- orthorhombic tin monoselenide (space group Pnma), isolated sheet, 1L: rev-vdW-DF2 ionization potential (IP) 4.48 eV; vs experiment: SnSe (orthorhombic (GeS-type, Pnma)): ionisation energy 4.92 eV ((100) face, XPS secondary cut-off)